First-principles data

1. InAlSbAs (R3m): PET-MAD-S 1.6+D3(BJ) (machine-learned potential) atomic volume 28.4 Å³/atom
2. Ga₂SeTe₂, 2D sheet, on the lattice of Sc2SeTe2: PET-OMat-S (machine-learned potential) softest optical mode frequency at q = 0 (negative if unstable) -104.9 cm^-1
3. CdSnTe₂ (P4mm): rVV10 DOS within ~0.2 eV of E_F 0.392 states/eV per atom, Fermi velocity averaged over the Fermi surface 4.574 10⁵ m/s
4. NaP₂BiSe₆ (P2₁): PBE+D3(BJ) reciprocal of the direction-averaged inverse hole effective mass 1.307 m_0
5. ordered Bi₂Te₁.₅Se₁.₅, 2D sheet: DFT-PBEsol E_vac − E_CBM 4.89 eV
6. PbSiI₆ (C2): B3PW91 calculated min. direct gap 1.931 eV
7. ordered Zr₀.₅Ti₀.₅O₂ (Cm), +2% biaxial strain in the (001) plane: DFT-PBEsol reciprocal of the direction-averaged inverse hole effective mass 1.536 m_0, strain energy per atom 6.906 meV atom⁻¹, ⟨σ_∥⟩ (tension positive) 4.361 GPa
8. W₃ReSe₈ (P6̄m2): DFT-r2SCAN calculated band gap 0.00 eV
9. ordered WS₁.₅Se₀.₅, 2D sheet, +2% biaxial strain in its plane: DFT-PBE (remark: doubtful) E_vac − E_CBM 4.31 eV
10. CoPt₂Fe (R3̄m): PET-OMat-S (machine-learned potential) modulus of rigidity (Hill average) 91.41 GPa, VRH-averaged elastic modulus E 234.8 GPa, elastic constant C11 328.7 GPa, elastic constant C12 119.4 GPa, elastic constant C13 100.3 GPa, elastic constant C33 334.2 GPa
11. ordered Sc₀.₅In₀.₅N (P3m1): GW (G0W0 from PBE) calculated min. direct gap 2.121 eV
12. silicon(IV) oxide (Cc), -3% uniaxial strain along [100]: DFT-r2SCAN (remark: doubtful) reciprocal of the direction-averaged inverse hole effective mass 2.203 m_0
13. Au₃Cu₃Sn₂ (P6̄m2): revTPSS (remark: doubtful: it includes the strain energy of another functional's geometry) formation enthalpy -0.04 eV atom⁻¹
14. RuO4 (C2/c), -0.8% uniaxial strain along [001]: HSE06@PBE calculated min. direct gap 3.759 eV
15. CuAu-I ordered InGaAs2 (P-4m2), +1.5% biaxial strain in the (001) plane: DFT-PBE atomic volume 27.0 Å³/atom
16. ordered Sn₀.₅Ge₀.₅Se₀.₅Te₀.₅, 2D sheet: DFT-PBEsol (remark: doubtful) VBM depth below vacuum 4.31 eV
17. HfGeZr₂O₈ (I4̄2m): MACE-MPA-0 (machine-learned potential) atomic volume 11.3 Å³/atom
18. Sr₃IrFeO₆ (R3̄c): PBE+U formation enthalpy -2.39 eV atom⁻¹
19. KBe₂BO₃F₂ (R32): PET-OMat-S (machine-learned potential) atomic volume 12.5 Å³/atom [experiment: volume = 11.78 Å³/atom (diffraction)]
20. HfTaSnO₆ (Imm2): DFT-PBEsol formation enthalpy -2.62 eV atom⁻¹
21. zinc silicon diarsenide (P3m1): rev-vdW-DF2 DOS within ~0.2 eV of E_F 0.207 states/eV per atom, Fermi velocity averaged over the Fermi surface 4.127 10⁵ m/s
22. ordered PdTe₀.₅Se₁.₅ (P2₁), -2.25% biaxial strain in the (010) plane: DFT-PBE DOS within ~0.4 eV of E_F 0.548 states/eV per atom
23. Ga₂AsBi (P4̄m2), -0.75% biaxial strain in the (110) plane: DFT-PBE (remark: without LO-TO splitting) maximum zone-center phonon frequency (no LO-TO splitting) 202 cm^-1
24. CuAu-I Ga₀.₅Al₀.₅As: MACE-MPA-0 (machine-learned potential) (remark: without LO-TO splitting) maximum zone-center phonon frequency (no LO-TO splitting) 331 cm^-1